Computed values

tetragonal Sr2ZnN2 (space group I4/mmm), at 10 GPa by DFT-PBEsol (remark: without LO-TO splitting) → top optical phonon 713 cm⁻¹
ceria (CeO2) (space group Fm-3m) by SevenNet-0 (machine-learned potential) (remark: without LO-TO splitting) → top optical phonon 410 cm⁻¹ [experimental value: highest zone-centre phonon 462 cm⁻¹ (cubic fluorite, powder, Raman spectroscopy)]
B2 MgAu (space group Pm-3m), -2.4% uniaxial strain along [001], other dimensions held by EAM (force field) (remark: without LO-TO splitting) → top optical phonon 271 cm⁻¹
trigonal ordered Ga0.5Al0.5P (space group P3m1) by PET-OMAD-S (machine-learned potential) (remark: without LO-TO splitting) → top optical phonon 430 cm⁻¹
akimotoite (magnesium metasilicate) by DFT-PBEsol (remark: without LO-TO splitting) → top optical phonon 776 cm⁻¹ [experimental value: highest zone-centre phonon 802 cm⁻¹ (powder, 293 K, Raman spectroscopy)]
cubic Mo3Ag (space group Pm-3n) by MACE-MPA-0 (machine-learned potential) (remark: without LO-TO splitting) → top optical phonon 180 cm⁻¹
tetragonal boron arsenate (BAsO4) (space group I-4), lattice fixed to that of BPO4 by DFT-PBEsol (remark: without LO-TO splitting) → top optical phonon 949 cm⁻¹
rhombohedral ZrVC (space group R3m) by DFT-PBEsol (remark: without LO-TO splitting) → top optical phonon 620 cm⁻¹
AgCuSi (space group P63/mmc) by DFT-PBEsol (remark: without LO-TO splitting) → top optical phonon 275 cm⁻¹
NbTaMo2 (space group Cmmm) by DFT (r2SCAN) (remark: without LO-TO splitting) → top optical phonon 233 cm⁻¹
cubic ordered ZnS0.75Se0.25 (space group P-43m) by DFT-PBEsol (remark: without LO-TO splitting) → top optical phonon 310 cm⁻¹
tetragonal TiTaRuAl (space group P4mm) by DFT-PBEsol (remark: without LO-TO splitting) → top optical phonon 290 cm⁻¹
hexagonal lithium borocarbide (LiBC) (space group P63/mmc) by DFT-PBEsol (remark: without LO-TO splitting) → top optical phonon 1181 cm⁻¹ [experimental value: highest zone-centre phonon 1172 cm⁻¹ (powder, 295 K, micro-Raman)]
tetragonal germanium dioxide by PET-OMAD-S (machine-learned potential) (remark: without LO-TO splitting) → top optical phonon 809 cm⁻¹ [experimental value: highest zone-centre phonon 870 cm⁻¹ (rutile, single crystal, nonpolarized backscattering Raman)]
calcite-type AlBO3 (space group R-3c) by PET-OMAD-S (machine-learned potential) (remark: without LO-TO splitting) → top optical phonon 1239 cm⁻¹
YSe (space group Fm-3m), on the lattice of YS by DFT (r2SCAN) (remark: without LO-TO splitting) → top optical phonon 258 cm⁻¹
tetragonal Mg3STe2 (space group I-4m2) by DFT-PBEsol (remark: without LO-TO splitting) → top optical phonon 312 cm⁻¹
aluminum arsenide (AlAs) by optB86b-vdW (remark: without LO-TO splitting) → top optical phonon 351 cm⁻¹ [experimental value: highest zone-centre phonon 363 cm⁻¹ (zinc blende, Raman)]
tetragonal Ti2Mo2CN (space group I-4m2) by MACE-MPA-0 (machine-learned potential) (remark: without LO-TO splitting) → top optical phonon 715 cm⁻¹
tetragonal GaBSb2 (space group P-4m2) by DFT-PBEsol (remark: without LO-TO splitting) → top optical phonon 515 cm⁻¹
hcp rhenium (space group P63/mmc), under biaxial strain of -1.2% in the (0001) plane by PET-OMAD-S (machine-learned potential) (remark: without LO-TO splitting) → top optical phonon 147 cm⁻¹
tetragonal LaRu2P2 (space group I4/mmm) by PET-OMAD-S (machine-learned potential) (remark: without LO-TO splitting) → top optical phonon 378 cm⁻¹
B2 nickel monoaluminide, at 2.5 GPa by DFT-PBEsol (remark: without LO-TO splitting) → top optical phonon 312 cm⁻¹
AlB2-type TaB2 (space group P6/mmm), -3% biaxial strain in the (11-20) plane by DFT-PBEsol (remark: without LO-TO splitting) → top optical phonon 908 cm⁻¹
3C-silicon carbide (space group F-43m), at 10 GPa by PET-MAD-S 1.6 (machine-learned potential) (remark: without LO-TO splitting) → top optical phonon 797 cm⁻¹ [experimental value: SiC (3C (zinc blende), F-43m) at ambient pressure: highest zone-centre phonon 797.5 cm⁻¹ (292 K, FTIR reflectance)]
Ni3AgIn2 (space group P-6m2) by DFT-PBEsol (remark: without LO-TO splitting) → top optical phonon 265 cm⁻¹
hexagonal ZrTaNb2N4 (space group P-6m2) by PET-OMAD-S (machine-learned potential) (remark: without LO-TO splitting) → top optical phonon 654 cm⁻¹
tetragonal Cd2ZnSe3 (space group I-4m2) by PET-OMAD-S (machine-learned potential) (remark: without LO-TO splitting) → top optical phonon 205 cm⁻¹
cubic strontium chloride, ε_[111] = -3%, uniaxial by DFT-PBEsol (remark: without LO-TO splitting) → top optical phonon 186 cm⁻¹
rhombohedral germanium telluride by DFT-PBEsol (remark: without LO-TO splitting) → top optical phonon 122 cm⁻¹ [experimental value: highest zone-centre phonon 122 cm⁻¹ (rhombohedral, A1 mode, Raman)]
cubic Sc3AgN (space group Pm-3m) by PET-MAD-S 1.6 (machine-learned potential) (remark: without LO-TO splitting) → top optical phonon 469 cm⁻¹
rhombohedral PtNiSi4 (space group R-3m) by PET-OMat-S (machine-learned potential) (remark: without LO-TO splitting) → top optical phonon 361 cm⁻¹